DFT results

* InCdSbSe, slab model of the (11-20) surface, approximately 9 Å thick, indexed in the unit cell of the ordered structure: HSE06 CBM depth below vacuum 3.67 eV
* CuHf2Bi3 (P-4m2), Zn substituting for Cu, 1 in 4: PBEsol substitution energy E_sub -0.40 eV
* HfPt3Se8 (hafnium platinum selenide) (C2/m), 2D slab, 1-layer-thick film: HSE12s+SOC (remark: doubtful: this k-mesh is coarse for a metal) CBM depth below vacuum 4.45 eV
* B20 AlPt, Bi at the Pt position, 1 out of 16: r2SCAN+SOC (remark: doubtful: it includes the strain energy of another functional's geometry) substitution energy E_sub 5.51 eV
* MgSiO3 post-perovskite, B at the Si position, 1 out of 12: HSE06 theoretical max. energy gap near E_F 5.007 eV, theoretical energy gap between occupied and unoccupied states 1.612 eV, net μ_spin per cell 1 μ_B, largest atomic spin magnetic moment 0.582 μ_B [measured: undoped MgSiO3 (enstatite, Pbca): band gap 8.8 eV (300 K, normal-incidence specular reflectance)]
* Li2YBiTe4 (lithium yttrium bismuth telluride) (P2/m), neutral native Te interstitial, vs. pure elements, 32 atoms/cell: LDA (remark: doubtful: it includes the strain energy of another functional's geometry) formation energy 0.97 eV
* CuHfP2 (copper hafnium phosphide) (P4/nmm): HISS electronic DOS in a window of about ±0.4 eV centered on the Fermi energy 0.210 states/eV per atom
* SnBr2 (tin bromide) (P-3m1), 2D slab, 4 layers thick: LDA theoretical smallest valence-to-conduction band gap at the same k-point 1.927 eV [measured: bulk SnBr2 (Pnma): band gap 3.5 eV (single crystal, 300 K, optical absorption)]
* ilmenite SnCdO3, Ru at the Sn position, 1 out of 8: r2SCAN substitution energy E_sub 2.61 eV
* Ti5In11 (P4mm), Zn substituting for In (site 6 of 7), 1 in 22: PET-OMat-S (machine-learned potential) substitution energy E_sub -0.07 eV
* B5PAs3Sb (11-20) surface (R3m), thickness t = 3.4 Å: MS-PBEl (remark: doubtful: it includes the strain energy of another functional's geometry) surface energy γ 0.93 J m-2
* BaPdP (barium palladium phosphide) (P-6m2), (11-20) facet, thickness t = 10.4 Å: optPBE-vdW electronic DOS in a window of about ±0.2 eV centered on the Fermi energy 0.811 states/eV per atom
* Mg8LaAg4 intermetallic (I4/mmm), Pb at the Ag position, 12.5% Pb-doped: PBEsol electronic DOS in a window of about ±0.4 eV centered on the Fermi energy 0.466 states/eV per atom
* Nb5Te4 (I4/m), (101) surface, 13.7 Å film: SOGGA theoretical band gap 0.00 eV
* ScNi2P2 (scandium nickel phosphide) (P-3m1), neutral vacancy on the Ni sublattice, 30-atom supercell: HSE06 electronic DOS in a window of about ±0.4 eV centered on the Fermi energy 0.533 states/eV per atom
* ScS (scandium sulfide) (P6_3/mmc), (11-20) facet, thickness t = 9.0 Å: HSE06 workfunction 2.71 eV